First-principles data

formula & symmetry & system & functional & remark & result & experimental value \\
\hline
filled skutterudite CeFe4P12 & Im-3 & - & B3LYP & - & E_form -0.35 eV per atom & - \\
GdN & Fm-3m, #225 & - & HSE06 & - & Gd spin magnetic moment m_s 6.94 Bohr magnetons & GdN (Fm-3m): ordered moment = 7 μB (film, 79.4 nm, for Gd, SQUID saturation magnetisation) \\
LiSrAlF6 & P-31c & - & PBE0 & - & E_form -3.76 eV per atom & - \\
fluorite-type Ga2Au & - & - & vdW-DF2 & - & V/N 24.2 A^3/atom & volume = 18.57 Å³/atom (diffraction) \\
NdTe2 & P4/nmm, #129 & - & LAK & - & E_form -1.30 eV per atom & - \\
ZnLa2BaO5 & I4/mcm, #140 & - & PBEsol & - & ε(0) 32.9 & static permittivity = 20.3 (ceramic, microwave frequency) \\
YNaTe4O10 & P42/nbc, #133 & - & rVV10 & - & V/N 17.3 A^3/atom & volume = 16.82 Å³/atom (298 K, diffraction) \\
antifluorite Mg2Ge & - & - & PBE+D3 & - & ε(0) 22.4 & static permittivity = 21.7 \\
CsYCdSe3 & Cmcm & on the r2SCAN+rVV10 structure & PBEsol-1/2 & - & calculated direct band gap 3.50 eV & optical gap = 2.54 eV (for light along the 11.1 Å axis, at an unstated temperature, by optical absorption, on a single crystal) \\
antifluorite Mg2Sn & Fm-3m & on the r2SCAN structure & r2SCAN with spin-orbit coupling, by independent particles and with the shift to HSE06's gap, where absorption reaches 1 per μm & by direct transitions alone, 1.86 eV above the indirect gap & calculated optical band gap energy 1.90 eV & band gap = 0.36 eV (antifluorite, 0 K) \\
cubic ZrBaO3 & - & - & MS2 & - & bulk modulus K 162 GPa & - \\
Ca5B3O9F & Cm, #8 & - & PBE & - & E_form -3.00 eV per atom & - \\
hcp Co & P63/mmc & - & rVV10 & - & Co spin magnetic moment m_s 1.66 Bohr magnetons & ordered moment = 1.71 μB (powder, for Co) \\
chalcopyrite AlCuS2 & - & - & r2SCAN & - & a-axis lattice constant 5.291 Å; c-axis lattice parameter 10.473 Å & a = 5.323 Å \\
K2O2 & Cmce & - & B3LYP & - & calculated band-gap energy 4.27 eV & - \\
VCu2RbS4 & Ama2, #40 & - & AM05 & - & V/N 23.0 A^3/atom & volume = 22.71 Å³/atom (293 K, diffraction) \\
LaCuOSe & P4/nmm & - & r2SCAN0 & - & E_form -2.38 eV per atom & - \\
EuCdGeS4 & Ama2 & - & PBEsol & - & E_form -0.99 eV per atom & - \\
c-Zr3N4 & - & - & optB86b-vdW & - & E_form -1.75 eV per atom & - \\
B11 ZrAg & P4/nmm & - & PBEsol & - & V/N 19.4 A^3/atom & volume = 19.85 Å³/atom (diffraction) \\
spinel Co3O4 & - & - & HSEsol & - & a-axis lattice constant 7.978 Å & a = 8.09 Å (H1_1 (spinel type), diffraction) \\
FeSb2O4 & P42/mbc, #135 & - & r2SCAN & - & V/N 15.8 A^3/atom & volume = 15.58 Å³/atom (diffraction) \\
MnI2 & P-3m1, #164 & - & BEEF-vdW & - & a-axis lattice constant 4.215 Å; c-axis lattice parameter 7.274 Å & a = 4.146, c = 6.829 Å (CdI2 type, 298 K) \\
trirutile Ta2NiO6 & - & - & r2SCAN+U & - & a-axis lattice constant 4.730 Å; c-axis lattice parameter 9.114 Å & a = 4.7, c = 9.1 Å (trirutile) \\
perovskite ScLaO3 & - & - & r2SCAN+rVV10 & - & a-axis lattice constant 5.776 Å; b 8.072 Å; c-axis lattice parameter 5.666 Å & a = 5.791, b = 8.095, c = 5.68 Å (diffraction, on the paper's own axes) \\
ScSI & Pmmn, #59 & using the r2SCAN-rVV10 relaxed structure & G0W0@r2SCAN & - & calculated direct band gap 3.47 eV & - \\
TiMnO3-I & - & - & r2SCAN+D4 & without LO-TO splitting & highest Γ-point phonon frequency 671 1/cm & highest zone-centre phonon = 684 cm⁻¹ (ilmenite, ceramic, 300 K, Raman spectroscopy) \\
BiCsGeS4 & P21/c, #14 & - & rev-vdW-DF2 & - & calculated band-gap energy 1.76 eV & BiCsGeS4 (monoclinic): band gap = 2.28 eV \\
NiYGe3 & Cmmm, #65 & - & r2SCAN & - & a-axis lattice constant 4.073 Å; b 21.480 Å; c-axis lattice parameter 4.082 Å & a = 4.06, b = 21.529, c = 4.063 Å (SmNiGe3-type orthorhombic, powder XRD, on the paper's own axes) \\
cubic CsPbCl3 & Pm-3m & - & BLYP & - & a-axis lattice constant 5.845 Å & a = 5.605 Å (diffraction) \\
AlBr3 & P21/c, #14 & - & r2SCAN+rVV10 & - & cohesive energy 3.27 eV per atom & cohesive energy = 2.95 eV per atom (heats of formation) \\
Ba2EuSbO6 & Fm-3m & - & PBE0 & - & calculated direct band gap 4.56 eV & - \\